First-principles data

HSE06 hybrid DFT run on AlGe2Se (P-3m1, trigonal) finished: calculated energy band gap = 0.94 eV
HSE06 hybrid DFT run on TlAuS2 (C2/m, monoclinic) finished: calculated energy band gap = 0.31 eV
HSE06 hybrid DFT run on KSrBi(BO3)2 (P2_1/m, monoclinic) finished: calculated energy band gap = 4.16 eV
HSE06 hybrid DFT run on Tl2Ge2S3 (R-3m, rhombohedral) finished: calculated energy band gap = 0.11 eV
r²SCAN+U run on Ba2NiPtO6 (P2_1/m, monoclinic), spin-restricted finished: calculated energy band gap = 1.38 eV
r²SCAN+rVV10 run on MgIn2SeS3 (C2/m) finished: calculated energy band gap = 1.21 eV
HSE06 hybrid DFT run on Ba2InAlO5 (Imma, orthorhombic) finished: calculated energy band gap = 3.28 eV
HSE06 hybrid DFT run on Bi23MoAs8Se24 (Cm, monoclinic) finished: calculated energy band gap = 0.51 eV
HSE06+D3 run on CdAs2 (I4122) finished: calculated energy band gap = 0.93 eV; vs observed: band gap = 1.0 eV (298 K)
DD-RSH-CAM with spin-orbit coupling run on ZnAu3O4 (R-3m, rhombohedral) finished: calculated energy band gap = 2.01 eV
HSE06 hybrid DFT run on Bi2B3Br3 (P1, triclinic) finished: calculated energy band gap = 2.10 eV
HSE06+D3 run on Hg3(BF4)2S2 (I-4, tetragonal) finished: calculated energy band gap = 1.62 eV
HSE06 hybrid DFT run on LiBa2Mg2Al5N8 (P-1, triclinic) finished: calculated energy band gap = 3.30 eV
HSE06 hybrid DFT run on Sr2La2O5 (Cmce, orthorhombic) finished: calculated energy band gap = 4.95 eV
r2SCAN meta-GGA run on Mo3Ga2B4 (Immm, orthorhombic) finished: calculated energy band gap = 0.00 eV
HSE06 hybrid DFT run on As2S15 (C2/c, monoclinic) finished: calculated energy band gap = 2.74 eV
HSE06 hybrid DFT run on Li3YN2 (Ia-3) finished: calculated energy band gap = 3.01 eV
HSE06 hybrid DFT run on Rb2SrSb4O12 (R-3, rhombohedral) finished: calculated energy band gap = 4.71 eV
HSE06 hybrid DFT run on Si35C37 (P-42m, tetragonal) finished: calculated energy band gap = 2.20 eV
HSE06 hybrid DFT run on Ba3HSi5B7O24 (P1, triclinic) finished: calculated energy band gap = 6.24 eV
r2SCAN meta-GGA run on HfTa5N10 (Amm2, orthorhombic) finished: calculated energy band gap = 0.00 eV
HSE06 hybrid DFT run on Sr2Y2O5 (Cmcm, orthorhombic) finished: calculated energy band gap = 4.80 eV
HSE06 hybrid DFT run on Pb2Ta2O7 (Ima2, orthorhombic) finished: calculated energy band gap = 3.63 eV
r²SCAN0 run on PbZn6Pd7F42 (R-3, rhombohedral) finished: calculated energy band gap = 3.95 eV
DD-RSH-CAM with spin-orbit coupling run on CdZn3Te4 (I-42m, tetragonal) finished: calculated energy band gap = 2.22 eV
HSEsol run on BaIn4O7 (Cmcm, orthorhombic) finished: calculated energy band gap = 2.46 eV
r2SCAN meta-GGA run on KZnSiO2(BO3) (P2_12_12_1, orthorhombic) finished: calculated energy band gap = 4.23 eV
G0W0 with spin-orbit coupling run on α-GeSe finished: calculated energy band gap = 1.54 eV; vs observed: band gap = 1.08 eV (powder, optical reflectance)
HSE06 hybrid DFT run on Ba8ZrTi7O24 (I4mm, tetragonal) finished: calculated energy band gap = 3.34 eV
r²SCAN+rVV10 run on Ir(HF2)3 (Im-3, cubic) finished: calculated energy band gap = 2.65 eV
r²SCAN+U run on Ba2MoO5 (Pna2_1, orthorhombic) finished: calculated energy band gap = 3.16 eV
HSE06 hybrid DFT run on Cs11Sb3O13 (P1) finished: calculated energy band gap = 2.16 eV